Calculated properties

Task: estimate the PBE result for Ba2AgSi3 (space group Fddd) (-2.4% uniaxial strain along [001]).
Answer: average volume per atom 26 Å^3/atom
In experiments on unstrained Ba2AgSi3 (Fddd), the volume is 26.30 Å³/atom (diffraction).

Task: estimate the SevenNet-l3i5 (machine-learned potential) result for ilmenite CoMnO3.
Answer: average volume per atom 10 Å^3/atom

Task: estimate the PBE+U result for Mg7Gd13Co4 (space group R3m).
Answer: average volume per atom 26 Å^3/atom

Task: estimate the PET-OMat-S (machine-learned potential) result for SiGe (space group C2/m) (-0.75% biaxial strain in the (100) plane).
Answer: average volume per atom 22 Å^3/atom

Q: What does LDA give for Ag2Se (space group Pn-3m, cubic) (at 1.5 GPa)?
A: The average volume per atom is 27 Å^3/atom.
Experimentally, Ag2Se (P212121) at ambient pressure has a volume of 19.80 Å³/atom (diffraction).

Task: estimate the PET-OMat-S (machine-learned potential) result for MgCuBiBr (space group P4/mmm, tetragonal).
Answer: average volume per atom 25 Å^3/atom

Q: What does PET-OMAD-S (machine-learned potential) give for ScGaSb2 (space group P3m1, trigonal)?
A: The average volume per atom is 31 Å^3/atom.

Q: What does PBEsol give for Li4RhH4 (space group I4/m) (remark: doubtful)?
A: The average volume per atom is 9 Å^3/atom.
Experiment gives Li4RhH4 (I4/m) a volume of 9.18 Å³/atom (diffraction).

Q: What does r2SCAN give for LuAgS2 (space group I4_1/amd, tetragonal) (+0.8% biaxial strain in the (100) plane)?
A: The average volume per atom is 21 Å^3/atom.

Q: What does EAM (force field) give for FeCoNi2 (space group F-43m, cubic) (at 9 GPa)?
A: The average volume per atom is 11 Å^3/atom.

Task: estimate the GFN1-xTB (tight binding) result for ordered Sn0.375Ge0.0625Si0.5625 (space group R3m, rhombohedral).
Answer: average volume per atom 26 Å^3/atom

Q: What does PBE give for C14 HfFe2 (space group P63/mmc) (at 15 GPa)?
A: The average volume per atom is 13 Å^3/atom.

Q: What does PET-MAD-S 1.6 (machine-learned potential) give for Sc3BN4 (space group I4/mmm, tetragonal)?
A: The average volume per atom is 10 Å^3/atom.

Task: estimate the r2SCAN+D3(BJ)-ATM result for Nb4TiCN4 (space group R3m).
Answer: average volume per atom 11 Å^3/atom

Q: What does PW91 give for fluorite-type CuAl2 (space group Fm-3m, cubic)?
A: The average volume per atom is 16 Å^3/atom.
Experiment gives CuAl2 (I4/mcm) a volume of 14.96 Å³/atom (diffraction).

Q: What does PET-MAD-S 1.6 (machine-learned potential) give for cubic Laves phase NbCo2?
A: The average volume per atom is 12 Å^3/atom.
Measurements on it find a volume of 12.95 Å³/atom (diffraction).

Q: What does PET-OMat-S (machine-learned potential) give for Fe3Pb2 (space group R-3m)?
A: The average volume per atom is 18 Å^3/atom.

Task: estimate the PBE result for IrNiGe2 (space group Pmn2_1, orthorhombic) (+2% biaxial strain in the (001) plane).
Answer: average volume per atom 15 Å^3/atom

Q: What does PBEsol give for BeCd2HgTe4 (space group Pmm2, orthorhombic)?
A: The average volume per atom is 31 Å^3/atom.

Q: What does PBE give for ordered InP0.5As0.5 (space group P-4m2, tetragonal)?
A: The average volume per atom is 28 Å^3/atom.

Task: estimate the MACE-MPA-0 (machine-learned potential) result for ordered GaSb0.75P0.25 (space group P-43m, cubic).
Answer: average volume per atom 27 Å^3/atom

Q: What does PET-OMAD-S (machine-learned potential) give for Y3AlO6 (space group Cm, monoclinic)?
A: The average volume per atom is 14 Å^3/atom.

Task: estimate the CHGNet 0.3.0+D3(BJ) (machine-learned potential) result for YScAlN3 (space group I4mm, tetragonal) (at 3 GPa).
Answer: average volume per atom 11 Å^3/atom

Q: What does PBEsol give for Nd2BiO2 (space group I4/mmm) (+1% biaxial strain in the (001) plane)?
A: The average volume per atom is 21 Å^3/atom.